Simulation summary

HLE17 gives a neutral platinum vacancy in Mg8Pt2Bi3 (Cmmm) (simulation box of 26 atoms) a DOS within ~0.4 eV of E_F of 0.350 states/eV per atom.
EAM (force field) predicts that Ta5W4Al (P4/mmm) (remark: without LO-TO splitting) has a maximum zone-center phonon frequency (no LO-TO splitting) of 251 1/cm.
OFR2 gives a neutral bismuth-on-antimony antisite (site 1 of 2) in Sr8BiSb5 (I-4) (simulation box of 28 atoms) a DOS within ~0.4 eV of E_F of 0.765 states/eV per atom.
r2SCAN gives ScZrS (P4/nmm) a cell parameter a of 3.634 angstrom.
r2SCAN gives a (10-10)-oriented Ca3IrAl3Si2 surface (P-62m) (17.8 Å thick film) a DOS within ~0.2 eV of E_F of 0.585 states/eV per atom.
HISS predicts that a (110)-oriented ThSi2-type YSi2 surface (I41/amd) (5.5 Å thick film) (remark: doubtful: it includes the strain energy of another functional's geometry) has a surface energy σ of 0.81 J m⁻².
vdW-DF-C09 gives RbAg2FeV2O8 (P-3) (remark: not the ground state) a highest spin magnetic moment among all atomic sites of 3.890 μ_B. Experimentally, it has an ordered moment of 3.3 μB (for Fe, 1.5 K, neutron powder diffraction).
r2SCAN predicts that a (11-20)-oriented CuGaTe2 surface (P3m1) (8.5 Å thick film) has a mean nearest-neighbour distance of 2.550 angstrom, a separation of the film's two opposite outermost atomic planes of 7.168 angstrom and a smallest interatomic separation of 2.491 angstrom.
SevenNet-0 (machine-learned potential) predicts that NaLiTa2S4 (P-3m1) has an E_f of -1.22 eV/atom.
r2SCAN predicts that Mo substituting for Zr in SrZrO3 (Pnma) (12.5% Mo) has a net spin magnetic moment per cell of 2 μ_B.
HISS gives a (11-20)-oriented Li2ZrF6 surface (P-31m) (5.0 Å thick film) a calculated bandgap energy of 9.79 eV.
PBEsol+D3 gives Sn3Si3N8 (C2) a calculated widest gap in the density of states around E_F of 1.344 eV and a calculated HOMO-LUMO energy gap ΔE_HL of 1.344 eV.
PBEsol+DMFT gives VRuCoGa (F-43m) a calculated bandgap energy of 0.00 eV.
HSE06 gives a tellurium-on-antimony substitution in Cs2K2ZnSb2 (R-3m) (1-in-8 replacement) an energy of substitution of -0.24 eV.
PBEsol+DMFT gives a (001) thin film of ScVSb (with a thickness of about 13 Å, orientation given in the ordered crystal's own axes) a long-time d-shell moment in the paramagnet (maximum over sites) of 1.147 μ_B, a largest instantaneous d-shell moment m_inst of 2.301 μ_B and a QP mass enhancement of 1.573.
TM gives a hafnium-on-gold substitution in purple plague (AuAl2) (6.25% Hf doping) (remark: doubtful: the k-mesh, or the interpolation on it, may be too coarse) a DOS within ~0.4 eV of E_F of 0.315 states/eV per atom.
rSCAN gives the (001) surface of Cs2MoO2S2 (C2/c) (13.1 Å film) an ionization potential of 5.81 eV.
r2SCAN predicts that an indium-on-lead substitution (next to 1 Se and 5 Te) in Pb4SeTe3 (P-1) (1-in-16 replacement) has an energy of substitution of 0.57 eV.
TM gives LiScI4 (C2/m) a calculated lowest direct band-gap energy E_dir of 1.719 eV.
r2SCAN predicts that the (100) surface of Nb2PdSi2 (P4/mbm) (12.8 Å film) has a DOS within ~0.2 eV of E_F of 0.660 states/eV per atom.
r2SCAN+rVV10 predicts that a (110)-oriented Co3Pt2Al surface (P4/mmm) (7.6 Å thick film) (remark: doubtful: it includes the strain energy of another functional's geometry) has a surface energy σ of 2.30 J m⁻².
r2SCAN predicts that the (010) surface of Sr2Cu (C2/m) (4.3 Å film) has a mean nearest-neighbour distance of 2.779 angstrom, a separation of the film's two opposite outermost atomic planes of 2.955 angstrom and a smallest interatomic separation of 2.339 angstrom.
r2SCAN+rVV10 predicts that a neutral Te-on-Sb antisite (site 2 of 3) in ScSbSeTe2 (P1) (30-atom cell, from the pure elements) has an E_form of 1.11 eV.
mBEEF predicts that a neutral germanium vacancy (site 3 of 5) in SnGe3 (C2) (simulation box of 36 atoms) has a DOS within ~0.4 eV of E_F of 0.193 states/eV per atom.